{"formula": "Ti₃Ir", "sg": "Immm", "xc": "r2SCAN-L", "average DOS within approximately ±0.2 eV of the Fermi level [states/eV per atom]": 1.059, "⟨vF⟩ [10⁵ m/s]": 2.744}
{"formula": "MgIrP", "sg": "P21/c", "xc": "HSE06", "average DOS within approximately ±0.4 eV of the Fermi level [states/eV per atom]": 0.124}
{"formula": "Ta₂SnO₆", "sg": "C2/c", "case": "Cr replacing Ta, site fraction 1/8", "xc": "PBEsol", "substitutional energy [eV]": 4.7}
{"formula": "NbMo₂N₃", "sg": "P6₃22", "xc": "v2-sregTM", "average DOS within approximately ±0.4 eV of the Fermi level [states/eV per atom]": 0.456}
{"formula": "Ag₂Se(010) surface", "sg": "Pnma", "case": "9.6 Å thick layer", "xc": "HSE06", "electron affinity χ [eV]": 4.3}
{"formula": "Sr₃Al₂O₆", "sg": "I4/mmm", "xc": "HSE06", "formation energy from the elements [eV atom⁻¹]": -3.0, "measured": "Sr3Al2O6 (Pa-3): formation enthalpy = -3544.7 kJ/mol (298 K)"}
{"formula": "Zr₆B₂CS₃", "sg": "P1̄", "case": "Se replacing S (site 1 of 2), site fraction 1/9", "xc": "PET-OMat-S (machine-learned potential)", "substitutional energy [eV]": 0.7}
{"formula": "Pd6CuAl2", "sg": "Fmmm", "case": "(100) surface, 4.0 Å film", "xc": "PET-OMAD-S (machine-learned potential)", "surface energy per unit area [J/m2]": 1.7}
{"formula": "CuAuF₅", "sg": "C2/c", "case": "Cr replacing Cu, site fraction 1/4", "xc": "optB88-vdW", "remark": "doubtful: it includes the strain energy of another functional's geometry", "substitutional energy [eV]": -5.0}
{"formula": "PdNb₂S₃Se₃", "sg": "Cm", "xc": "PET-MAD-S 1.6 (machine-learned potential)", "remark": "doubtful: it includes the strain energy of another functional's geometry", "formation energy from the elements [eV atom⁻¹]": -0.9}
{"formula": "Zr₃InC(110) surface", "sg": "C2/m", "case": "8.4 Å thick layer", "xc": "PBEsol", "surface energy per unit area [J/m2]": 1.9}
{"formula": "La₃Ni₂Si₃(110) surface", "sg": "Cmcm", "case": "7.6 Å thick layer", "xc": "N12", "average DOS within approximately ±0.2 eV of the Fermi level [states/eV per atom]": 0.820}
{"formula": "WO₂(110) surface", "sg": "Fm3̄m", "case": "5.2 Å thick layer", "xc": "PET-OMAD-S (machine-learned potential)", "surface energy per unit area [J/m2]": 1.5}
{"formula": "kesterite Cu₂ZnGeS₄", "sg": "I4̄", "xc": "mBEEF", "calculated maximum gap around the Fermi energy [eV]": 1.089, "calculated HOMO-LUMO energy gap ΔEHL [eV]": 1.089, "measured": "band gap = 2.11 eV (10 K, optical transmission)"}
{"formula": "BaBi₃(111) surface", "sg": "Pm3̄m", "case": "5.8 Å thick layer", "xc": "HISS", "remark": "doubtful: it includes the strain energy of another functional's geometry", "surface energy per unit area [J/m2]": 0.3}
{"formula": "A15 Nb₃Au", "case": "Ca replacing Au, site fraction 1/8", "xc": "PET-MAD-S 1.6 (machine-learned potential)", "substitutional energy [eV]": 3.3}